How well do first-principles methods describe C6H7BrO3 (P212121)?

Volume. Calculations give 9.65 Å³/atom with r2SCAN+rVV10. In the lab it is 10.18 Å³/atom (200 K, diffraction).